Q: What does GFN1-xTB (tight binding) give for hexagonal diamond tin (space group P63/mmc)?
A: The softest optical mode frequency at q = 0 (negative if unstable) is 22.23 1/cm.

Task: estimate the r2SCAN result for Ba2BiNbO6 (space group R-3).
Answer: computed bandgap 2.43 eV
Measurements on Ba2BiNbO6 (double perovskite, R-3) find a band gap of 2.8 eV (film, 300 K, UV-vis-NIR absorption).

Q: What does PBEsol give for Sn2Si8GeC (space group Cm)?
A: The aggregate compressional wave velocity V_P is 6.507 km/s, the transverse elastic wave velocity in the polycrystal is 3.766 km/s and the Θ_D (elastic) is 454.9 K.

Task: estimate the AM05 result for dinickel boride (space group P-62m) (remark: doubtful: it includes the strain energy of another functional's geometry).
Answer: ΔE_f -0.30 eV per atom
Experimentally, Ni2B (tetragonal, I4/mcm) has a formation enthalpy of -63.8 kJ/mol (298 K).

Q: What does MVS give for yttrium niobate (space group Cmmm)?
A: The hole conductivity effective mass (directional harmonic mean) is 2.252 m₀.

Task: estimate the HSE06 result for BaScSiF (space group P4/nmm).
Answer: computed bandgap 1.37 eV

Q: What does HSE06 give for Nb2Mn (space group I4/mcm)?
A: The computed bandgap is 0.00 eV.

Task: estimate the HISS result for Al4N2PAs (space group R3m).
Answer: average volume per atom 15.3 Å3/atom

Task: estimate the SCAN result for Ta5MoN6 (space group P-62m).
Answer: near-Fermi-level density of states (DOS, window half-width ≈ 0.4 eV) 0.233 states/eV per atom

Task: estimate the PBEsol result for CaCuZnAl (space group R3m).
Answer: average volume per atom 19.6 Å3/atom

Q: What does PET-OMAD-S (machine-learned potential) give for ZrCu2In (space group Fm-3m) (at 6 GPa)?
A: The Hill shear modulus is 55.78 GPa, the aggregate Young's modulus Y (VRH) is 148.7 GPa, the elastic constant C11 is 191.9 GPa, the elastic constant C12 is 125.8 GPa, the elastic constant C44 is 79.22 GPa and the Poisson's ratio ν_H in the Hill approximation is 0.332.

Q: What does HSE06 give for TaNbCuAl3 (space group R3m) (-1% axial strain in the [1-100] direction)?
A: The computed bandgap is 0.00 eV.